With r2SCAN, we obtain for a substitutional Sc impurity (Sc_Ta) in body-centered cubic Ta (1 in 32) a lattice constant a of 3.311 Å, a mean distance from the doped site to its 8 nearest neighbours of 2.923 Å and a change in volume per atom of 0.524 %.
Calculations on Pd substituting for Rh (Pd_Rh) (site 2 of 2) in RhSi3As2 (No. 1) (1 in 6) with r2SCAN yield a lattice constant a of 5.222 Å, a lattice constant b of 5.705 Å, a lattice constant c of 7.822 Å, a mean distance from the doped site to its 6 nearest neighbours of 2.489 Å and a change in volume per atom of 0.854 %.
Calculations on LaAlWO6 (P312) with PBEsol yield a lattice constant a of 5.058 Å and a lattice constant c of 5.151 Å.
With r2SCAN, we obtain for Cl substituting for C (Cl_C) (next to 4 Nb and 1 Ta) in NbTaC2 (No. 164) (1 in 16) a lattice constant a of 3.746 Å, a lattice constant c of 8.945 Å, a mean distance from the doped site to its 5 nearest neighbours of 2.553 Å and a change in volume per atom of 3.583 %.
Calculations on MoGeSi (No. 129) with r2SCAN yield a lattice constant a of 3.421 Å, a lattice constant c of 7.686 Å, a density of 7.261 g/cm³, a mean distance to the nearest neighbour of 2.549 Å and a shortest distance between two atoms of 2.419 Å.
Calculations on Ag substituting for In (Ag_In) in InPdMg5 (No. 123) (1 in 4) with r2SCAN yield a lattice constant a of 4.558 Å, a lattice constant c of 7.030 Å, a mean distance from the doped site to its 12 nearest neighbours of 3.074 Å and a change in volume per atom of -1.207 %.
With r2SCAN, we obtain for ScRuSi (P-62m) a lattice constant a of 6.893 Å and a lattice constant c of 3.358 Å. Measurements on ScRuSi (P-62m) find a = 6.878, c = 3.375 Å (hexagonal Fe2P-type (ZrNiAl-type), 300 K, powder XRD).
With PBEsol, we obtain for PtLaGe2 (No. 11) a lattice constant a of 4.363 Å, a lattice constant b of 4.405 Å and a lattice constant c of 8.871 Å.
Calculations on Br substituting for S (Br_S) (site 9 of 9) in PtSn4S9Se (No. 8) (5.56% Br) with r²SCAN+D3(BJ) yield a lattice constant a of 22.14 Å, a lattice constant b of 3.689 Å, a lattice constant c of 8.798 Å, a mean distance from the doped site to its 3 nearest neighbours of 2.861 Å and a change in volume per atom of 2.349 %.
Calculations on Li substituting for Si in CuSiO3 (Pmma) (12.5% Li) with r²SCAN+D3(BJ) (remark: not the ground state) yield a lattice constant a of 8.261 Å, a lattice constant b of 2.831 Å, a lattice constant c of 4.619 Å, a mean distance from the doped site to its 4 nearest neighbours of 1.899 Å and a change in volume per atom of -3.915 %.
Calculations on Pt2MnSc (No. 139) with r2SCAN yield a lattice constant a of 4.182 Å, a lattice constant c of 7.372 Å, a density of 12.62 g/cm³, a mean distance to the nearest neighbour of 2.787 Å and a shortest distance between two atoms of 2.787 Å.
With r2SCAN, we obtain for Fe substituting for Ni (Fe_Ni) (site 3 of 4) in Ni8Y3Ca (No. 8) (1 in 24) a lattice constant a of 8.678 Å, a lattice constant b of 5.068 Å, a lattice constant c of 8.776 Å, a mean distance from the doped site to its 6 nearest neighbours of 2.489 Å and a change in volume per atom of 0.743 %.
With r2SCAN, we obtain for Mg substituting for Ag (Mg_Ag) (next to 6 Ag and 6 Pd) in Ag5Pd4 (No. 139) (1 in 15) a lattice constant a of 8.509 Å, a lattice constant c of 4.007 Å, a mean distance from the doped site to its 12 nearest neighbours of 2.830 Å and a change in volume per atom of -0.134 %.
With r2SCAN, we obtain for Mo substituting for Nb (Mo_Nb) in NbBiO4 (No. 15) (1 in 4) a lattice constant a of 7.161 Å, a lattice constant b of 11.26 Å, a lattice constant c of 5.073 Å, a mean distance from the doped site to its 4 nearest neighbours of 1.873 Å and a change in volume per atom of 0.027 %.
Calculations on FeHfP (No. 62) with r2SCAN yield a lattice constant a of 6.217 Å, a lattice constant b of 3.715 Å, a lattice constant c of 6.969 Å, a density of 10.95 g/cm³, a mean distance to the nearest neighbour of 2.394 Å and a shortest distance between two atoms of 2.268 Å. Experiment gives it a = 6.247, b = 3.718, c = 7.137 Å (on the paper's own axes).
Calculations on Ga3Sc5 (No. 12) with PBEsol yield a lattice constant a of 7.990 Å, a lattice constant b of 13.84 Å and a lattice constant c of 5.865 Å.
Calculations on Zr substituting for Sc (Zr_Sc) in AlScLu2O6 (No. 12) (1 in 4) with HSE06 yield a lattice constant a of 9.282 Å, a lattice constant b of 5.348 Å, a lattice constant c of 5.374 Å, a mean distance from the doped site to its 6 nearest neighbours of 2.132 Å and a change in volume per atom of 0.942 %.
With r2SCAN, we obtain for Hf3ZrCN2 (R3m) a lattice constant a of 3.236 Å, a lattice constant c of 31.81 Å, a density of 11.51 g/cm³, a mean distance to the nearest neighbour of 2.257 Å and a shortest distance between two atoms of 2.216 Å.
Calculations on Y substituting for Sc (Y_Sc) in RhScGe (No. 62) (1 in 8) with r2SCAN yield a lattice constant a of 6.603 Å, a lattice constant b of 4.151 Å, a lattice constant c of 7.405 Å, a mean distance from the doped site to its 16 nearest neighbours of 3.154 Å and a change in volume per atom of 1.667 %.
Calculations on ScZrRuAg (P4mm) with r2SCAN yield a lattice constant a of 3.211 Å and a lattice constant c of 7.203 Å.
With r2SCAN, we obtain for Ni substituting for Fe (Ni_Fe) in oP10-FeB4 (1 in 8) a lattice constant a of 4.547 Å, a lattice constant b of 5.252 Å, a lattice constant c of 2.986 Å, a mean distance from the doped site to its 12 nearest neighbours of 2.158 Å and a change in volume per atom of 0.418 %.
Calculations on Na substituting for Ca (Na_Ca) in IrMg3Ca2 (No. 194) (1 in 12) with r2SCAN yield a lattice constant a of 5.946 Å, a lattice constant c of 9.101 Å, a mean distance from the doped site to its 16 nearest neighbours of 3.488 Å and a change in volume per atom of -0.180 %.
With r2SCAN, we obtain for In2Y6O (No. 225) a lattice constant a of 9.688 Å.
Calculations on Co substituting for Bi (Co_Bi) in TaBiBa2O6 (No. 148) (1 in 4) with r2SCAN yield a lattice constant a of 5.993 Å, a lattice constant c of 14.60 Å, a mean distance from the doped site to its 6 nearest neighbours of 2.209 Å and a change in volume per atom of -4.074 %.
With r²SCAN+D3(BJ), we obtain for TiZrSe3Te (No. 156) a lattice constant a of 3.724 Å and a lattice constant c of 12.54 Å.
Calculations on Sr2CoOsO6 (I4/m) with r2SCAN yield a lattice constant a of 5.496 Å and a lattice constant c of 8.022 Å. Measurements on it find a = 5.548, c = 7.956 Å (double perovskite).
With r2SCAN, we obtain for Pt substituting for Ir (Pt_Ir) in CoIrSr2Si2 (No. 115) (1 in 4) a lattice constant a of 3.980 Å, a lattice constant c of 9.056 Å, a mean distance from the doped site to its 4 nearest neighbours of 2.368 Å and a change in volume per atom of 0.073 %.
Calculations on TlBr2I (P63/mmc) with r2SCAN yield a lattice constant a of 5.244 Å and a lattice constant c of 16.69 Å.
With HSE06, we obtain for S substituting for O (S_O) (next to 1 Ge and 2 Ti) in TiHfGe2O8 (No. 47) (3.12% S) a lattice constant a of 2.983 Å, a lattice constant b of 6.560 Å, a lattice constant c of 6.530 Å, a mean distance from the doped site to its 3 nearest neighbours of 2.238 Å and a change in volume per atom of 2.405 %.
With r2SCAN, we obtain for Li substituting for Ge (Li_Ge) in Ti5Ge3 (No. 193) (8.33% Li) a lattice constant a of 7.542 Å, a lattice constant c of 5.206 Å, a mean distance from the doped site to its 11 nearest neighbours of 2.756 Å and a change in volume per atom of 0.051 %.
Calculations on Mn substituting for Fe (Mn_Fe) in TiFe2O5 (No. 15) (1 in 8) with HSE06 yield a lattice constant a of 10.15 Å, a lattice constant b of 4.986 Å, a lattice constant c of 7.021 Å, a mean distance from the doped site to its 6 nearest neighbours of 2.015 Å and a change in volume per atom of -0.076 %.
With r2SCAN, we obtain for Ag2Ba2SeTeF2 (No. 99) a lattice constant a of 4.451 Å and a lattice constant c of 9.606 Å.